DFT results

Crystal  Space group  Case  Method  Remark  Result  observed
corundum-type Ga2O3  -  -  DFT-LDA  -  electron effective mass 0.22 m_e  Ga2O3 (alpha (corundum, rhombohedral), R-3c): electron mass = 0.297 m_e (film, in the basal plane, infrared ellipsometry)
Cs2AuInI6 (cesium gold indium iodide)  P4/mmm  -  DFT (r2SCAN)  -  lattice constant a 5.910 Å; lattice constant c 12.01 Å; density 5.298 g/cm³; mean distance to the nearest neighbour 3.165 Å  -
CdHgSSe  P3m1  +2% (0001) biaxial strain  DFT-LDA  -  strain normal to the (0001) plane -1.899 %  -
GeY2O4  I4/mmm  -  DFT (PBEsol)  -  density of states within about 0.2 eV of the Fermi level 0.277 states/eV per atom  -
Ga2TeSe  P-6m2  -  PBE+D3(BJ)  -  lattice constant a 3.935 Å; lattice constant c 16.28 Å; density 5.263 g/cm³; mean distance to the nearest neighbour 2.517 Å; shortest distance from Ga to its first shell of neighbours 2.439 Å; longest distance from Ga to its first shell of neighbours 2.641 Å  -
Mo-Al compound MoAl2  I41/amd  +2% (001) biaxial strain  DFT-LDA  -  computed band gap 0.0 eV  unstrained MoAl2 (phase not stated): band gap = 0 eV (metallic, no gap)
NaCl-type LaN  -  -  DFT (PBE)  -  shear modulus (Hill average) 67.50 GPa; Young's modulus (Hill average) 171.2 GPa; elastic constant C11 205.4 GPa; elastic constant C12 81.59 GPa; elastic constant C44 71.49 GPa  -
Hf3Nb2  P3m1  -  DFT-LDA  -  density of states within about 0.2 eV of the Fermi level 1.369 states/eV per atom  -
BaSrHfZrO6  Pmmm  -  DFT (PBEsol)  -  volume 14 Å³/atom  -
SnSrNb2O6 (tin strontium niobium oxide)  P4/mmm  -  PBE+rVV10L  -  computed band gap 0.0 eV  -
Na3VSb2Cl2  Fmm2  -  PET-OMat-S (machine-learned potential)  without LO-TO splitting  highest zone-center phonon 321 cm-1  -
Ir-Co compound IrCo2  P3m1  at a pressure of 6 GPa  DFT (PBEsol)  -  magnetic moment 0.0 μB/atom  -